Calculated properties

| crystal | symmetry | system | functional | result | experimental value |
|---|---|---|---|---|---|
| hexagonal Pd2Ge | P-62m | +5.4% shear strain between [0001] and [11-20] | r2SCAN | softest optical mode frequency at q = 0 (negative if unstable) 53.78 cm^-1 | - |
| tetragonal C4 Ti4 V1 | I4/m, no. 87 | - | PET-OMat-S (machine-learned potential) | E_f -0.80 eV/atom | - |
| tetragonal Cu1 Hg1 Na1 S4 Sn1 | I-4, no. 82 | - | MACE-MPA-0 (machine-learned potential) | G_VRH 14.34 GPa; VRH-averaged elastic modulus E 38.83 GPa; elastic tensor component C11 57.41 GPa; elastic tensor component C12 41.07 GPa; elastic tensor component C13 37.62 GPa; elastic tensor component C33 51.87 GPa | - |
| rhombohedral ordered In0.2Ga0.2Al0.6P | R3m, no. 160 | - | PET-MAD-S 1.6 (machine-learned potential) | K_0 76 GPa | - |
| rhombohedral Nb1 P2 Y1 | R-3m, no. 166 | - | PBEsol+DMFT | largest screened d-shell local moment in the paramagnetic phase 0.146 μB; maximum instantaneous local moment of a d shell 1.753 μB; ratio of the quasiparticle effective mass to the band mass 1.117 | - |
| BaCaAg4Si4 | Cmmm | - | LDA | volume per atom 19.3 Å^3/atom | - |
| rhombohedral ordered Mg0.2Hg0.8S0.8Se0.2 | R3m, no. 160 | (0001) in-plane biaxial strain of +1.6%, no out-of-plane cell relaxation | PBEsol | softest optical mode frequency at q = 0 (negative if unstable) 19.98 cm^-1 | - |
| HgIn2Te2Se2 | P2 | - | r2SCAN | effective mass of electrons 0.11 m_e | - |
| LaH2I | R-3m | - | r²SCAN+D3(BJ) | length of lattice vector a 4.103 Å; c-axis lattice parameter 34.16 Å; crystal density 5.358 g/cm3; average nearest-neighbor distance 2.605 Å | - |
| rhombohedral Al1 Ga1 I6 Sn1 | R3, no. 146 | +1% strain along the [1-100] axis, no transverse cell relaxation | r²SCAN+D3(BJ) | softest optical mode frequency at q = 0 (negative if unstable) 22.35 cm^-1 | - |
| rhombohedral Ca1 Cd1 O2 | R-3m, no. 166 | - | PBEsol | harmonic average of the effective mass of holes over crystal directions 0.767 m_e; G_VRH 55.89 GPa; VRH-averaged elastic modulus E 146.4 GPa; elastic tensor component C11 218.4 GPa; elastic tensor component C12 92.38 GPa | - |
| cubic Cd1 Sr1 | Pm-3m, no. 221 | - | SCAN | volume per atom 32.3 Å^3/atom | volume = 32.07 Å³/atom (diffraction) |